Calculated properties

We ran DFT (PBE) on the neutral N vacancy (site 1 of 2) in AlSc2N3 (space group Immm) (30-atom supercell) and found that its average displacement of first-nearest-neighbor atoms away from the defect site is 0.071 Å and its largest displacement of a host atom is 0.129 Å. When the (111) facet of fluorite-type strontium fluoride (16.9 Å thin film) is calculated with DFT (PBE), the surface formation energy is 0.34 J m-2. Experiment gives the (111) surface of SrF2 (Fm-3m) a surface energy of 0.42 J/m² (single crystal, (111) face, cleavage). When the (001) facet of rutile tin dioxide (4.8 Å thin film) is calculated with HSE06@PBE, the theoretical minimum direct energy gap is 2.264 eV. Measurements on bulk SnO2 (rutile, P42/mnm) find a band gap of 3.5 eV. We ran GW (G0W0 from PBE) on TiSiN2O (space group Cc) and found that its theoretical band gap is 4.35 eV. We ran DFT (PBEsol) on Fe at the Ti position in rhombohedral barium titanate (on 1 of 7 sublattice sites) and found that its net μ_spin per cell is 4 Bohr magnetons and its largest local magnetic moment (spin contribution) is 2.908 Bohr magnetons. When CaMoO4 (space group I41/a) is calculated with r2SCAN meta-GGA, the volume per atom is 13.0 Å³/atom. Experimentally, it has a volume of 12.99 Å³/atom (298 K, diffraction). When the (11-20) surface of TiW2 (space group P-3m1) (11.1 Å film) is calculated with DFT (PBEsol), the DOS near E_F (about ±0.2 eV) is 1.048 states/eV per atom. We ran DFT (PBE) on a neutral Si-on-Cr antisite defect in a sheet of chromium silicon telluride (30-atom supercell) and found that its electron work function is 4.55 eV. We ran SevenNet-0 (machine-learned potential) on the (11-20) surface of CoNiCu (space group P3m1) (5.0 Å film) and found that its surface formation energy is 1.95 J m-2. When the (11-20) facet of Al2Ni3Ti (space group P-3m1) (8.2 Å thin film) is calculated with MEAM (force field), the surface formation energy is 1.90 J m-2. When the (11-20) facet of NiTeSe (space group P3m1) (3.7 Å thin film) is calculated with MACE-MPA-0 (machine-learned potential), the surface formation energy is 0.38 J m-2. When a sheet of 2H-tungsten ditelluride (3 ML) is calculated with r2SCAN meta-GGA, the conduction band minimum below the vacuum level is 3.69 eV. When a sheet of Bi2Sb2Se3Te3 (space group Pm) (2 ML) is calculated with PBE+rVV10L, the theoretical minimum direct energy gap is 0.407 eV. We ran DFT (PBE) on the (111) surface of Ni3Si (space group Pm-3m) (8.1 Å film) and found that its surface formation energy is 1.88 J m-2. We ran DFT (PBE) on a sheet of ZrHf2Se3Te3 (space group Cm) (2 ML) and found that its electron work function is 4.98 eV. We ran r2SCAN meta-GGA on the (010) surface of Cd5HgSe3Te3 (space group Cm) (13.4 Å film) and found that its conduction band minimum below the vacuum level is 4.33 eV.